Calculated properties

Formula & Space group & Case & Method & Remark & Result & experimental value \\
\hline
Zn$_5$CdO$_6$ & P3m1, #156 & Ni$_{Zn}$ center (site 1 of 5), 1/15 substitution & DFT-PBEsol & doubtful: it includes the strain energy of another functional's geometry & energy of substitution 2.42 eV & - \\
BiSbTe$_3$ & Cm, #8 & 2D sheet, 2L & PBE+D3(BJ) & - & electron affinity χ 4.36 eV & - \\
Bi$_3$SbTe$_6$ & - & neutral Bi$_{Te}$ center (site 2 of 6) in a sheet, cell size N$_{atoms}$ = 20 & DFT-PBE & doubtful & E$_{vac}$ − E$_F$ 4.83 eV & - \\
ScKRb$_2$H$_6$ & Fm$\bar{3}$m, #225 & (110) face, 6.5 Å slab & DFT-PBE & - & distance between the top and bottom atomic planes of the slab 4.981 Å; minimum interatomic distance 1.946 Å & - \\
In3AlN4 & P3m1 & neutral N interstitial, 32-atom cell & DFT (LDA) & - & total spin magnetic moment of the cell 1.062 μB; maximum site-projected spin moment 0.537 μB & - \\
demicheleite-(I) (BiSI) & Pnma, #62 & (010) face, 8.4 Å slab & PBE0@PBE & - & theoretical energy band gap 3.73 eV & bulk BiSI (Pnma): band gap = 1.63 eV (band-edge photoluminescence peak at room temperature) \\
SnSSe & C2/m & sheet, 2 layers & DFT (LDA) & - & electron affinity χ 5.46 eV & - \\
TaBiS$_2$Se$_2$ & Cm, #8 & - & rVV10 & - & electronic density of states near the Fermi level (within about 0.2 eV) 0.265 states/eV per atom & - \\
MoIrO$_5$ & Amm2, #38 & (010) face, 3.9 Å slab & DFT-PBE & - & surface energy 0.42 J m⁻² & - \\
Sc5InN6 & Cmmm & O substituting for N (site 1 of 4), 1 in 12 & DFT-PBEsol & - & theoretical width of the largest electronic gap close to E$_F$ 0.402 eV; theoretical HOMO-LUMO gap 0.000 eV & - \\
ordered Sn$_{0.5}$Ge$_{0.5}$Se$_{0.5}$Te$_{0.5}$ & P4mm, #99 & (110) face, 11.8 Å slab & DFT-PBEsol & - & theoretical smallest direct gap 0.587 eV & - \\
AgCaP & P$\bar{6}$2m, #189 & - & AM05 & - & mean atomic volume 19.1 Å3/atom & volume = 19.93 Å³/atom (diffraction) \\
GeSi2N4 & Fd-3m & - & revPBE & doubtful: it includes the strain energy of another functional's geometry & formation energy -0.60 eV per atom & - \\
MoNbN$_2$ & P$\bar{6}$m2, #187 & W$_{Nb}$ center, 1/8 substitution & DFT-PBEsol & - & energy of substitution 1.71 eV & - \\
Sn$_2$Si$_4$CGe$_5$ & P1, #1 & Bi$_{Sn}$ center (site 1 of 2), 1/4 substitution & WC & - & electronic density of states near the Fermi level (within about 0.4 eV) 0.154 states/eV per atom & - \\
anti-rutile Ti$_2$N & - & - & DFT-PBEsol & - & electronic density of states near the Fermi level (within about 0.4 eV) 0.521 states/eV per atom & - \\
WCoP & Pnma, #62 & (001) face, 6.7 Å slab & DFT-PBE & - & electronic density of states near the Fermi level (within about 0.2 eV) 0.709 states/eV per atom & - \\
NiCoGeSi & Pmn2$_1$, #31 & (010) face, 10.7 Å slab & AM05 & doubtful: it includes the strain energy of another functional's geometry & surface energy 2.45 J m⁻² & - \\
NbTa$_2$C$_3$ & P$\bar{3}$m1, #164 & - & DFT-PBEsol & - & min. optical phonon freq. at Γ (imag. as negative) 110.8 1/cm & - \\
AgAu$_3$Pd$_2$ & C2/m, #12 & - & DFT-r2SCAN & - & formation energy -0.09 eV per atom & - \\
Se$_2$SiO$_6$ & P2$_1$/c, #14 & (010) face, 6.5 Å slab & DFT-HSE06 & - & theoretical energy band gap 3.80 eV & - \\
GeSb2Se2Te2 & R-3m & (10-11) surface, 10.6 Å film & DFT-PBEsol & - & ionization potential (IP) 4.51 eV & - \\
ZnTe & F$\bar{4}$3m, #216 & - & DFT-PBEsol & - & formation energy -0.40 eV per atom & formation enthalpy = -119 kJ/mol (at 298 K) \\
ordered Al$_{0.5}$Ga$_{0.5}$Te$_{0.25}$Se$_{0.25}$S$_{0.5}$ & - & 2D sheet & SCAN & doubtful & ionization potential (IP) 5.69 eV & - \\
Li2MnF4 & Cmmm & neutral Mn vacancy, 28-atom cell & DFT-PBEsol & - & avg. 1NN radial relaxation around the defect (+ outward, − inward) 0.232 Å; maximum host-atom displacement Δr$_{max}$ 0.329 Å & - \\
thortveitite-type Mg2As2O7 & C2/m & - & DFT-r2SCAN & - & cell parameter a 6.530 Å; b 8.537 Å; lattice parameter c 4.783 Å & a = 6.567, b = 8.524, c = 4.739 Å (X-ray diffraction, on the paper's own axes) \\
1T-TiTe$_2$ & - & 2D sheet, 2L & PBE+D3(BJ) & - & mean nearest-neighbour distance 2.752 Å; thickness excluding van der Waals radii 9.976 Å; mean interlayer d-spacing 6.465 Å & - \\
NiCo$_2$Si$_6$ & I4/mmm, #139 & (100) face, 5.7 Å slab & DFT-PBEsol & doubtful: it includes the strain energy of another functional's geometry & surface energy 1.90 J m⁻² & - \\
CrTiC$_2$ & R$\bar{3}$m, #166 & (10$\bar{1}$0) face, 4.3 Å slab & DFT-PBE & doubtful & surface energy 3.24 J m⁻² & - \\
ordered TiSi$_{0.875}$Ge$_{0.125}$ & P2/m, #10 & As$_{Si}$ center (site 5 of 5), 1/14 substitution & DFT-PBE & - & electronic density of states near the Fermi level (within about 0.4 eV) 0.590 states/eV per atom & - \\
ordered WS$_{1.25}$Se$_{0.75}$ & Pm, #6 & substitutional vanadium impurity at the W site (site 3 of 4), dopant: V, 12.5% & DFT-PBEsol & doubtful & total spin magnetic moment of the cell 0.000 μB; maximum site-projected spin moment 0.000 μB & - \\
ordered BiAsSe$_{1.5}$Te$_{1.5}$ & Pm, #6 & - & PET-OMAD-S+D3(BJ) (machine-learned potential) & - & Hill-averaged shear modulus G$_H$ 22.90 GPa; VRH Young's modulus 59.80 GPa; largest normal-mode wavenumber at the simulation cell's Brillouin-zone center 188.6 1/cm & - \\